Computed values

According to PBE+D3(BJ), tetragonal LiSbO₂ (P4mm) has a unit-cell parameter a of 3.797 Å, a lattice parameter c of 3.847 Å, a density ρ of 4.812 g/cm3 and an average nearest-neighbour interatomic distance of 1.993 Å.
According to DFT (PBEsol), trigonal InGa₂N₃ (P3m1) has a C33 of 345.9 GPa, a C44 of 65.92 GPa, a ν_VRH of 0.290, a calculated Vickers hardness (empirical relation) of 12.03 GPa, a polycrystalline longitudinal sound velocity of 6.463 km s⁻¹ and a speed of sound (shear waves, polycrystal) of 3.514 km s⁻¹.
At the PBE+D3(BJ) level, trigonal Ga₈Te₃Se₃S₂ (P3m1) (remark: doubtful: the gap is so narrow that the bands may be inverted) shows a me* of 0.11 m0.
According to rev-vdW-DF2, 2H-WSSe (+2% biaxial strain parallel to (0001), zero out-of-plane strain) has a calculated direct band gap of 1.446 eV. In experiments on WSSe (alloy, P63/mmc), the optical gap is 1.77 eV (1 layer, micro-photoluminescence peak).
At the rev-vdW-DF2 level, B2NP (P-6m2) shows a bulk modulus B0 of 93 GPa.
According to AM05, tetragonal Rb₂HgF₄ (I4/mmm) (at 1.5 gigapascals) has an atomic volume of 19.6 Å³/atom.
According to DFT (PBEsol), monoclinic GeSi₃ (Cm) (+1% strain along the [100] axis, no transverse cell relaxation) (remark: doubtful) has a me* of 0.27 m0.
At the DFT (PBE) level, tetragonal Sn₅SSeTe₃ (I4mm) (ε_biax = +1% in the (110) plane) shows an elastic strain energy of 1.577 meV per atom and a mean in-plane stress σ∥ (positive = tensile) of 0.814 GPa.
At the DFT (PBEsol) level, tetragonal La₂CdSiO₆ (P4/mmm) (remark: doubtful) shows a DOS near EF (about ±0.2 eV) of 0.073 states/eV per atom.
At the DFT (PBEsol) level, trigonal In₂GaAlN₄ (P3m1) shows a unit-cell parameter a of 3.330 Å, a lattice parameter c of 10.95 Å, a density ρ of 6.036 g/cm3 and an average nearest-neighbour interatomic distance of 1.973 Å.
According to MACE-MPA-0+D3(BJ) (machine-learned potential), β-AgI (P6₃mc) has an atomic volume of 34.5 Å³/atom. Experiment gives AgI (P63mc) a volume of 34.03 Å³/atom (diffraction).
According to DFT (PBE), Fe3Co (Pm-3m) has a DOS near EF (about ±0.2 eV) of 1.293 states/eV per atom, a degree of spin polarisation around EF of -66.19 % and a maximum local spin moment of 2.585 μB.
According to hybrid DFT (HSE06), tetragonal Sr₂RuSnO₆ (I4/m) (at 2.5 gigapascals) has a net magnetization of 0.20 μ_B/atom.
According to DFT (PBEsol), CoAu (R-3m) has a density ρ of 15.13 g/cm3, an average nearest-neighbour interatomic distance of 2.674 Å, a unit-cell parameter a of 2.744 Å, a lattice parameter c of 12.92 Å and an avg. NN distance at the Co site (12 neighbors) of 2.709 Å.
At the PBEsol0 level, cubic InB₃P₄ (P4̄3m) (uniaxial strain ∥ [111]: +2.4%) shows a calculated direct band gap of 1.211 eV.
At the DFT (PBE) level, orthorhombic FeSbS₄ (Cmmm) shows a net magnetization of 0.00 μ_B/atom.
At the DFT-LDA level, a sheet of Hf3TiSSe7 (+2% biaxial strain in its plane) shows an electron affinity (EA) of 5.56 eV.
At the SevenNet-0+D3(BJ) (machine-learned potential) level, monoclinic MoSeS (C2/m) shows an atomic volume of 18.9 Å³/atom.
According to DFT-LDA, hexagonal AsVSe₄ (P6̄m2) has a net magnetization of 0.14 μ_B/atom.
At the DFT (r2SCAN) level, tetragonal TiTaC₂ (P4/mmm) shows an E_f of -0.95 eV per atom.
At the DFT (PBE) level, BaPbF4 (R-3m) (on the lattice of SrPbF4) shows an average nearest-neighbour interatomic distance of 2.528 Å and an avg. NN distance at the Ba site (8 neighbors) of 2.602 Å.
According to DFT (PBE), monoclinic Ir₂CoAl₃ (C2/m) (+2.4% strain along the [010] axis, no transverse cell relaxation) (remark: doubtful) has a DOS near EF (about ±0.4 eV) of 0.343 states/eV per atom and a degree of spin polarisation around EF of 14.97 %.
According to DFT (r2SCAN), tetragonal HfW (P4/mmm) has a unit-cell parameter a of 2.817 Å, a lattice parameter c of 4.669 Å, a density ρ of 16.24 g/cm3, an average nearest-neighbour interatomic distance of 2.817 Å and a shortest W nearest-neighbor distance of 2.817 Å.
At the DFT (PBEsol) level, monoclinic RuCu₃Al₈ (C2) shows an atomic volume of 14.7 Å³/atom.
At the DFT (PBEsol) level, tetragonal RbMnTe₂ (I4̄m2) (ε_biax = +3% in the (100) plane) shows a net magnetization of 1.00 μ_B/atom.
According to TPSS, CaSrSn2O6 (P4/mmm) (at 6 GPa) has a calculated direct band gap of 3.270 eV.
At the DFT (PBEsol) level, orthorhombic Fe₂NiB₃ (Cmcm) (ε_biax = -4.5% in the (001) plane) shows a net magnetization of 0.04 μ_B/atom.
According to DFT (PBE), rhombohedral Hf₃V₂N₅ (R3̄m) (uniaxial strain ∥ [0001]: +2%) (remark: doubtful) has a net magnetization of 0.00 μ_B/atom.
At the DFT (PBEsol) level, monoclinic Ge₃Si (C2/m) shows a lowest zone-center optical phonon frequency (negative if imaginary) of 79.27 cm^-1.
At the DFT (PBE) level, tetragonal NiSi₃P₄ (I4̄2m) (remark: doubtful: it includes the strain energy of another functional's geometry) shows an E_f of -0.26 eV per atom.
At the DFT (r2SCAN) level, orthorhombic V₂GeO₄F₂ (Pnma) (ε_biax = +2% in the (100) plane) shows a net magnetization of 0.44 μ_B/atom.
At the DFT (PBEsol) level, trigonal Li₂H (P3̄m1) (remark: without LO-TO splitting) shows a highest phonon wavenumber at q = 0 (without LO–TO splitting) of 731 cm^-1.